Simulation summary

DFT (LDA) gives TiMn2 Laves phase (+2% biaxial strain in (0001), no Poisson relaxation) a density of states within about 0.4 eV of the Fermi energy of 1.323 states/eV per atom, a strain energy per atom of 16.79 meV per atom and a ⟨σ∥⟩ (tension positive) of 10.53 GPa.
DFT (LDA) predicts that GeSi2O6 (No. 21) has a ρ_calc of 2.879 g/cc, an avg. NN distance rNN of 1.621 angstrom, a lattice parameter a of 5.111 angstrom, a lattice constant b of 8.985 angstrom, a c lattice constant of 5.646 angstrom and an average distance from the Ge site to its 4 nearest neighbors of 1.720 angstrom.
HSE06@PBE gives CdB2HfO6 (No. 148) ((0001)-plane biaxial strain: +0.8%) a calculated direct gap Eg,dir of 6.231 eV.
HSE06@PBE gives a sheet of SnGeSeTe (-1.6% uniaxial strain in its plane, at right angles to a shortest lattice vector) (remark: doubtful) an ionization energy of 3.96 eV.
DFT-PBE predicts that AgCu2AuSn2 (No. 107) (under 1.5 GPa pressure) has a density of states within about 0.2 eV of the Fermi energy of 0.334 states/eV per atom.
Experimentally, unstrained SiC (3C (zinc blende), F-43m) has a highest zone-centre phonon of 797.5 cm⁻¹ (292 K, FTIR reflectance). DFT-r2SCAN gives 3C-SiC (F-43m) (-1% uniaxial strain along [001]) (remark: without LO-TO splitting) a maximum zone-center phonon frequency (no LO-TO splitting) of 803 1/cm.
PET-OMAD-S (machine-learned potential) predicts that ScGa2N3 (No. 156) has a lowest zone-center optical phonon frequency (negative if imaginary) of 101.4 1/cm.
DFT-r2SCAN predicts that hcp Fe (No. 194) has a lowest zone-center optical phonon frequency (negative if imaginary) of 246.2 1/cm.